Ca3Be2(HPO4)2(PO4)2·4H2O (P21/c): theory against experiment

Volume: calculated: DFT-r2SCAN 9.87 Å³/atom | expt.: 9.96 Å³/atom (diffraction)
Density: calculated: DFT-r2SCAN 2.56 g/cm³ | expt.: 2.53 g/cm³ (fransoletite, X-ray cell)